DFT results

| crystal | space group | system | theory | remark | result | expt. |
|---|---|---|---|---|---|---|
| tetragonal CaAlSi | I4_1md, #109 | - | r²SCAN+SOC | - | density of states within about 0.2 eV of the Fermi level 0.336 states/eV per atom | - |
| tetragonal Mg2ZrAu4Ge | P4/mmm, #123 | - | PBEsol | - | lowest optical phonon at the zone centre (negative if imaginary) 44.43 cm⁻¹; resistivity from phonons at 300 K (in the basal plane) 28.63 μΩ cm; resistivity from phonons at 300 K (along c) 63.56 μΩ cm; electron-phonon coupling constant λ 0.676; electrons' mean free path at 300 K 4.218 nm | - |
| C15 ZrCr2 | Fd-3m, #227 | - | r2SCAN | - | volume 15.0 Å³ per atom | volume 15.65 Å³/atom (diffraction) |
| rhombohedral In2Al5As7 | R3m, #160 | cell parameters taken from In2Al5P7 | GAM | - | calculated smallest direct gap 1.698 eV | - |
| monoclinic LuSbI6 | C2, #5 | - | r²SCAN+D3(BJ) | - | volume 41.9 Å³ per atom | - |
| trigonal BaSi2 | P-3m1, #164 | - | WC | - | volume 24.6 Å³ per atom | volume 25.20 Å³/atom (diffraction) |
| cubic Ra2ZrSnO6 | Fm-3m, #225 | under biaxial strain of +1% in the (001) plane | HSE06 | - | calculated band gap 5.31 eV | - |
| cubic RhBiS | P2_13, #198 | - | PBEsol | - | volume 19.1 Å³ per atom | - |
| rhombohedral InGaS2 | R3m, #160 | +1% axial strain in the [0001] direction | PET-OMat-S+D3(BJ) (machine-learned potential) | - | lowest optical phonon at the zone centre (negative if imaginary) 22.37 cm⁻¹ | - |
| trigonal BaGe2 | P-3m1, #164 | cell parameters taken from BaSi2 | HSE06 | - | density of states within about 0.2 eV of the Fermi level 0.091 states/eV per atom | - |
| HfAuPtZn | F-43m | - | WC | - | density of states within about 0.2 eV of the Fermi level 0.478 states/eV per atom; mean Fermi velocity 6.942 10⁵ m/s | - |
| tetragonal TlInSeBr6 | I-4, #82 | - | LDA | - | hole mass (harmonic mean over directions) 1.195 m_e; shear modulus (Hill average) 6.97 GPa; Young's modulus (Hill average) 19.25 GPa; highest zone-centre vibration of the computed cell 221.4 cm⁻¹; Poisson's ratio (Hill average) 0.381; longitudinal speed of sound in a polycrystal 2.516 km/s | - |
| B2 CoGa | Pm-3m | - | PBEsol | without LO-TO splitting | top optical phonon 243 cm⁻¹ | - |
| rhombohedral V2IrC | R3m, #160 | - | r2SCAN | - | lowest optical phonon at the zone centre (negative if imaginary) 119.9 cm⁻¹ | - |
| Sr2PtAgN | P4/mmm | - | PBEsol | - | elastic constant C33 279.5 GPa; elastic constant C44 27.86 GPa; Drude plasma energy (in the basal plane) 3.418 eV; resistivity times mean free path, ρλ (mean over directions) 18.05 10⁻¹⁶ Ω m²; resistivity times mean free path, ρλ (in the basal plane) 27.48 10⁻¹⁶ Ω m²; resistivity times mean free path, ρλ (along c) 10.70 10⁻¹⁶ Ω m² | - |
| trigonal CoNi3Pd2 | P3m1, #156 | - | r2SCAN | - | volume 12.3 Å³ per atom | - |